Formula & Space group & Case & measured & Method & Result \\
\hline
hexagonal CsCdBr$_{3}$ & - & - & a = 7.681, c = 6.726 Å (hexagonal), density 4.77 g/cm³ (hexagonal) & PBEsol & lattice constant a 7.619 Å; length of lattice vector c 6.705 Å; density 4.779 g/cc; average nearest-neighbor distance 2.977 Å; avg. distance from Cd to its 6 NNs 2.769 Å \\
MgZn2Te3 & Imm2 & - & - & r2SCAN & lattice constant a 4.393 Å; b lattice parameter 13.22 Å; length of lattice vector c 6.252 Å; density 4.918 g/cc; average nearest-neighbor distance 2.671 Å; min. internuclear distance 2.649 Å \\
L11 NiCu & R-3m & - & - & PBEsol & lattice constant a 2.472 Å; length of lattice vector c 12.20 Å \\
Sn$_{4}$S$_{7}$Se & R3m, #160 & - & - & LDA & lattice constant a 7.324 Å; length of lattice vector c 17.73 Å \\
Zr3CN & R3c & - & - & r2SCAN & lattice constant a 5.698 Å; length of lattice vector c 15.96 Å \\
Ba$_{2}$SrPt$_{3}$Sb$_{3}$ & R32, #155 & - & - & PBEsol & lattice constant a 7.846 Å; length of lattice vector c 14.19 Å; density 8.643 g/cc; average nearest-neighbor distance 2.907 Å; min. internuclear distance 2.604 Å \\
AlB$_{5}$N$_{6}$ & Cm, #8 & Se$_{N}$ defect (site 2 of 6), 1 in 18 & - & rVV10 & lattice constant a 12.98 Å; b lattice parameter 2.584 Å; length of lattice vector c 7.238 Å; average distance from the impurity site to its closest neighbour 2.004 Å; relative change in volume per atom 3.888 % \\
NiAl3 & Cmmm & - & - & PBEsol & lattice constant a 5.200 Å; b lattice parameter 7.510 Å; length of lattice vector c 2.847 Å \\
BaFe$_{2}$S$_{3}$ & Cmcm, #63 & - & a = 8.778, b = 11.233, c = 5.288 Å (orthorhombic two-leg ladder structure, single crystal, 300 K, single-crystal X-ray diffraction, on the paper's own axes) & PBEsol & lattice constant a 8.589 Å; b lattice parameter 10.37 Å; length of lattice vector c 5.120 Å; density 5.029 g/cc; average nearest-neighbor distance 2.318 Å; min. internuclear distance 2.141 Å \\
In$_{2}$GaAs$_{3}$ & I-4m2, #119 & S$_{As}$ defect (next to 2 Ga and 2 In), 1 in 15 & - & PBEsol & lattice constant a 4.206 Å; length of lattice vector c 17.92 Å; average bond length at the dopant site (4 nearest neighbors) 2.574 Å; relative change in volume per atom 0.292 % \\
Pb$_{2}$SnS$_{2}$Se & P3m1, #156 & - & - & PBE & lattice constant a 4.261 Å; length of lattice vector c 10.44 Å \\
NiAs-type PtBi & - & Sn$_{Bi}$ defect, 6.25% Sn & - & PBEsol & lattice constant a 4.347 Å; length of lattice vector c 5.485 Å; average bond length at the dopant site (6 nearest neighbors) 2.776 Å; relative change in volume per atom -0.767 % \\
Ag$_{3}$As & P6$_{3}$/mmc, #194 & - & - & PBE & lattice constant a 5.925 Å; length of lattice vector c 4.780 Å; density 9.108 g/cc; average nearest-neighbor distance 2.937 Å; min. internuclear distance 2.935 Å \\
NaMoSO & R3m, #160 & - & - & PBEsol & lattice constant a 3.055 Å; length of lattice vector c 19.88 Å; density 5.178 g/cc; average nearest-neighbor distance 2.268 Å; min. internuclear distance 2.212 Å \\
BN & F-43m & - & a = 3.615 Å (zinc blende, high-pressure form) & PBE & lattice constant a 3.624 Å \\
MoCuAl$_{4}$ & I4/mmm, #139 & - & - & PBEsol & lattice constant a 6.154 Å; length of lattice vector c 5.498 Å; density 4.266 g/cc; average nearest-neighbor distance 2.573 Å; avg. distance from Cu to its 10 NNs 2.609 Å \\
PtSeTe & - & two-dimensional (2D) nanosheet & - & PBE & lattice constant a 3.913 Å; geometric thickness (center to center of the outermost atoms) 14.04 Å \\
RuNiGe2 & Pmn21 & - & - & PBEsol & lattice constant a 3.137 Å; b lattice parameter 5.593 Å; length of lattice vector c 6.328 Å; density 9.125 g/cc; average nearest-neighbor distance 2.398 Å; min. internuclear distance 2.383 Å \\
HfTi$_{4}$N$_{5}$ & R-3m, #166 & C$_{N}$ defect (site 2 of 3), 1 in 20 & - & PBEsol & lattice constant a 3.028 Å; length of lattice vector c 36.90 Å; average bond length at the dopant site (6 nearest neighbors) 2.157 Å; relative change in volume per atom 0.356 % \\
K2NiF4-type Sr$_{2}$FeO$_{4}$ & - & - & a = 3.846, c = 12.374 Å (1.8 K, neutron powder diffraction) & PBE & lattice constant a 3.868 Å; length of lattice vector c 12.44 Å; density 5.266 g/cc; average nearest-neighbor distance 2.102 Å; min. internuclear distance 1.934 Å \\
AuBeSb & Cmc2$_{1}$, #36 & Mg$_{Au}$ defect, 1 in 8 & - & PBEsol & lattice constant a 4.337 Å; b lattice parameter 7.495 Å; length of lattice vector c 7.175 Å; average bond length at the dopant site (6 nearest neighbors) 2.803 Å; relative change in volume per atom -0.852 % \\
TiNbN$_{2}$ & Pmm2, #25 & Ta$_{Nb}$ defect, 1 in 8 & - & PBE & lattice constant a 2.795 Å; b lattice parameter 2.929 Å; length of lattice vector c 5.080 Å; average bond length at the dopant site (6 nearest neighbors) 2.195 Å; relative change in volume per atom 0.038 % \\
KNa4Ba & P-6m2 & - & - & PBEsol & lattice constant a 7.202 Å; length of lattice vector c 12.04 Å \\
ZnGeN$_{2}$ & R-3m, #166 & - & - & PBE & lattice constant a 2.991 Å; length of lattice vector c 15.28 Å; density 6.987 g/cc; average nearest-neighbor distance 2.102 Å; min. internuclear distance 2.054 Å \\
CaZrPt6 & P4/mmm & Ta substituting for Zr, 1 in 4 & - & PBE & lattice constant a 4.071 Å; length of lattice vector c 8.105 Å; average bond length at the dopant site (12 nearest neighbors) 2.807 Å; relative change in volume per atom -0.524 % \\
Sn$_{3}$GeO$_{8}$ & Pmmm, #47 & Sb$_{Sn}$ defect (site 2 of 3), 1 in 6 & - & PBE & lattice constant a 3.194 Å; b lattice parameter 6.712 Å; length of lattice vector c 6.792 Å; average bond length at the dopant site (6 nearest neighbors) 2.020 Å; relative change in volume per atom 1.695 % \\
HfTaPd$_{2}$Si$_{4}$ & Pm, #6 & Pt$_{Pd}$ defect (site 1 of 2), under -1% of biaxial strain in the (100) plane (on the ordered crystal's own axes), 12.5% Pt & - & PBE & lattice constant a 4.945 Å; b lattice parameter 3.578 Å; length of lattice vector c 7.188 Å; average bond length at the dopant site (6 nearest neighbors) 2.601 Å; relative change in volume per atom -0.059 % \\
413 MAX phase Ti$_{4}$AlN$_{3}$ & - & Cl$_{N}$ defect (site 2 of 2), 16.7% Cl & - & PBEsol & lattice constant a 2.985 Å; length of lattice vector c 24.58 Å; average bond length at the dopant site (6 nearest neighbors) 2.657 Å; relative change in volume per atom 7.278 % \\
C15 HfFe2 & Fd-3m & - & a = 7.028 Å (C15, 298 K) & PBE & lattice constant a 6.981 Å \\
TaCr$_{2}$ & P6$_{3}$/mmc, #194 & - & a = 4.932, c = 8.082 Å (MgZn2 type (C14)), density 11.2 g/cm³ (C14) & PBEsol & lattice constant a 4.839 Å; length of lattice vector c 7.965 Å; density 11.72 g/cc; average nearest-neighbor distance 2.535 Å; min. internuclear distance 2.372 Å \\
GeSn$_{3}$Si$_{2}$N$_{8}$ & Pm, #6 & - & - & PBEsol & lattice constant a 8.286 Å; b lattice parameter 3.180 Å; length of lattice vector c 8.369 Å; density 5.166 g/cc; average nearest-neighbor distance 1.838 Å; β (conventional cell) 119.5 deg \\
HfSnGe$_{2}$O$_{8}$ & I-4, #82 & F$_{O}$ defect (2-fold site), 6.25% F & - & PBEsol & lattice constant a 4.885 Å; length of lattice vector c 10.75 Å; average distance from the impurity site to its closest neighbour 2.067 Å; relative change in volume per atom 3.255 % \\